BaPbBO3Br (P3, no. 143), under biaxial strain of -2.4% in the (0001) plane by LDA -> computed lowest direct band-gap energy E_dir 3.861 eV
KCuO (I4/mmm, no. 139), under biaxial strain of +3% in the (001) plane by r²SCAN -> computed lowest direct band-gap energy E_dir 1.559 eV
LaInSe2 (R3m) by mTASK -> computed lowest direct band-gap energy E_dir 3.218 eV
Fr2LaInI6 (Fm-3m, no. 225) by HSE06 -> computed lowest direct band-gap energy E_dir 3.209 eV
K4GaBr5 (I4, no. 79), under biaxial strain of +1% in the (001) plane by MN12-SX -> computed lowest direct band-gap energy E_dir 4.210 eV
MgZn2S2Se (I-4m2), +0.75% shear strain between [110] and [001] by r²SCAN -> computed lowest direct band-gap energy E_dir 2.590 eV
chalcopyrite AgAlS2 (I-42d, no. 122) by B1WC -> computed lowest direct band-gap energy E_dir 3.043 eV [measured: band gap = 3.13 eV (single crystal, room-temperature gap)]
As2OSeS (P1, no. 1), under biaxial strain of -2.4% in the (010) plane by TASK -> computed lowest direct band-gap energy E_dir 1.552 eV